DFT results

Calculations on CaIn₂ (space group P6₃/mmc, hexagonal) with PET-OMat-S (machine-learned potential) yield an atomic volume of 27.8 Å^3/atom.
Calculations on BiLaO₆PbZr (space group R3, rhombohedral) with SevenNet-0 (machine-learned potential) yield a Hill shear modulus of 23.43 GPa, a Hill Young's modulus EH of 62.60 GPa, a C11 of 151.5 GPa, a C12 of 92.23 GPa, a C13 of 40.23 GPa and a C33 of 50.53 GPa.
With PBEsol, we obtain for Ni₈Pt (space group I4/mmm, tetragonal) (non-spin-polarized) a DOS within ~0.4 eV of EF of 2.251 states/eV per atom and a ΔE relative to the ferromagnetic (FM) start of 49.77 meV per Ni atom.
With HSE12s, we obtain for F₆MgMo (space group P3̄1c, trigonal) ((0001)-plane biaxial strain: +1.6%) a calculated energy band gap of 2.78 eV.
Calculations on Al₆AsN₅ (space group R3, rhombohedral) ((0001)-plane biaxial strain: +1%) with rSCAN yield a calculated energy band gap of 2.60 eV.
Calculations on O₂SrZn (space group R3̄m, rhombohedral) ((101̄0)-plane biaxial strain: -1%) with DSH yield a calculated smallest valence-to-conduction band gap at the same k-point of 5.881 eV. In the lab, O2SrZn (Pnma) shows a band gap of 3.95 eV (nanostructure, optical absorption edge).
With r2SCAN, we obtain for AgCl₆RbRu (space group P312, trigonal) a mass density of 3.102 g/cm3, an average nearest-neighbor distance of 2.481 Å, an a-axis length of 6.654 Å, a lattice parameter c of 7.080 Å and a mean distance d_avg of the 6 nearest atoms from the Rb site of 3.278 Å.
Calculations on RbPrS2 (space group R-3m) (+0.75% biaxial strain in the (0001) plane) with PBEsol yield a DOS within ~0.2 eV of EF of 2.128 states/eV per atom, a Fermi velocity averaged over the Fermi surface of 0.413 10⁵ m/s, a spin polarization near EF of 100 % and a largest on-site spin moment of 1.910 Bohr magnetons.
Calculations on Pb2FeTaO6 (space group P4/mmm) with WC (remark: not the ground state) yield a DOS within ~0.2 eV of EF of 0.276 states/eV per atom, a spin polarization near EF of -49.69 % and a largest on-site spin moment of 3.165 Bohr magnetons. Experimentally, Pb2FeTaO6 (alloy, R3m) has an ordered moment of 3.08 μB (for Fe, 10 K, neutron powder diffraction).
Calculations on IMgSbTe₂ (space group C2/m, monoclinic) with PET-OMAD-S (machine-learned potential) yield a Hill shear modulus of 14.09 GPa, a Hill Young's modulus EH of 35.18 GPa, a Poisson's ratio (Voigt–Reuss–Hill average) of 0.249, a longitudinal sound speed in the polycrystalline material of 2.761 km/s, a polycrystalline shear wave velocity of 1.597 km/s and a θD from the mean sound velocity of 166.6 K.
With optB86b-vdW, we obtain for MgTe (space group F4̄3m, cubic) an atomic volume of 33.8 Å^3/atom. As measured, MgTe (P63mc) has a volume of 33.00 Å³/atom (diffraction).
With HSE06, we obtain for Pd8Si2Bi (space group C2/m) a DOS within ~0.4 eV of EF of 0.303 states/eV per atom.